First-principles data

We ran PET-OMat-S (machine-learned potential) on InGa$_{2}$N$_{3}$ (space group P3m1) and found that its atomic volume is 13.2 Å³ per atom.
We ran PBEsol on BeHgS$_{2}$ (space group R3m) (uniaxial [0001] strain of +3.6%) and found that its incompressibility is 65 GPa.
When Ba2ZnWO6 (Fm-3m) is measured, the volume is 13.37 Å³/atom (diffraction). When cubic double perovskite barium zinc tungstate is calculated with PET-OMAD-S+D3(BJ) (machine-learned potential), the atomic volume is 13.0 Å³ per atom.
When Mo$_{3}$Al (space group Immm) is calculated with PBEsol, the N(E) within ~0.2 eV of E$_{F}$ is 0.736 states/eV per atom, the mean magnitude of the group velocity on the Fermi surface is 3.879 10⁵ m/s, the G$_{Hill}$ is 104.4 GPa, the VRH-averaged elastic modulus E is 272.0 GPa, the polarization-averaged intraband plasma energy is 4.838 eV and the mean ρ$_{0}$ × λ over crystal directions is 9.910 10⁻¹⁶ Ω m².
When Ti2Ga (space group P63/mmc) is calculated with PBEsol, the phonon contribution to the basal-plane electrical resistivity at room temperature is 89.55 uOhm cm, the phonon-induced electrical resistivity in the c direction at room temperature is 36.83 uOhm cm, the electron-phonon coupling constant λ is 0.660 and the electronic MFP λ$_{e}$ (T = 300 K) is 1.881 nm.
When wurtzite ZnO (space group P63mc) (+0.75% uniaxial strain along [0001]) is calculated with vdW-DF-cx, the E$_{strain}$ is 0.247 meV per atom and the uniaxial stress σ (positive in tension) is 1.065 GPa.
When NaTaN$_{2}$ (space group R$\bar{3}$m) is calculated with r2SCAN, the formation enthalpy is -1.15 eV per atom.
We ran WC on B2 AuZn (space group Pm$\bar{3}$m) and found that its N(E) within ~0.2 eV of E$_{F}$ is 0.233 states/eV per atom, its mean magnitude of the group velocity on the Fermi surface is 15.24 10⁵ m/s, its polarization-averaged intraband plasma energy is 9.491 eV and its mean ρ$_{0}$ × λ over crystal directions is 8.155 10⁻¹⁶ Ω m².
When L12 TaRh3 (space group Pm-3m) is calculated with LDA, the incompressibility is 308 GPa.
In experiments on unstrained BN (zinc blende (cubic), F-43m), the highest zone-centre phonon is 1056 cm⁻¹ (Raman scattering). When c-boron nitride ((001) plane strained biaxially by +1.5%) is calculated with PBEsol (remark: without LO-TO splitting), the top zone-centre optical mode is 1028 cm^-1.
When InGaN$_{2}$ (space group P$\bar{4}$m2) (uniaxial [001] strain of +2.4%) is calculated with PBEsol, the θ$_{D}$ from elastic constants is 465.9 K.
When Zn$_{4}$SeS$_{3}$ (space group P$\bar{4}$3m) is calculated with AM05, the atomic volume is 20.5 Å³ per atom.
In the lab, TiAl (tetragonal P4/mmm) shows a = 2.831, c = 4.067 Å (phase in multiphase Ta-doped Ti-Al alloy, XRD Rietveld refinement). In the lab, TiAl (γ, L1_0, P4/mmm) shows a density of 3.837 g/cm³. We ran PBEsol on L10 titanium monoaluminide and found that its ρ$_{calc}$ is 3.939 g/cm³, its average nearest-neighbor distance is 2.795 Å, its lattice parameter along the a axis is 2.795 Å, its unit-cell parameter c is 4.038 Å and its mean distance between the titanium site and the 12 closest atoms is 2.816 Å.
When 4H-elemental silver (space group P6$_{3}$/mmc) (initialized in the P63/mmc phase) is calculated with r2SCAN, the ρλ product along [001] is 8.972 10⁻¹⁶ Ω m² and the energy relative to the face-centred cubic (fcc) structure is 3.85 meV per atom.
In the lab, unstrained CdTe (F-43m) shows a thermal conductivity of 7.5 W/(m K) (300 K). In the lab, unstrained CdTe (sphalerite, F-43m) shows a thermal conductivity of 5.85 W/(m K) (300 K). We ran PBEsol on zinc blende cadmium(II) telluride (space group F$\bar{4}$3m) ((001) plane strained biaxially by +1%) and found that its softest optical mode frequency at q = 0 (negative if unstable) is 139.1 cm^-1, its directionally averaged lattice thermal conductivity κ$_{L}$ at room temperature is 6.431 W m-1 K-1, its basal-plane (⊥ c) lattice thermal conductivity at room temperature is 6.439 W m-1 K-1, its c-axis phonon thermal conductivity κ$_{ph}$ at room temperature is 6.416 W m-1 K-1 and its isotopically pure lattice thermal conductivity κ$_{pure}$ at room temperature, averaged over x, y and z is 6.582 W m-1 K-1.
When ZrV (space group Pm-3m) is calculated with SevenNet-0 (machine-learned potential), the atomic volume is 18.3 Å³ per atom.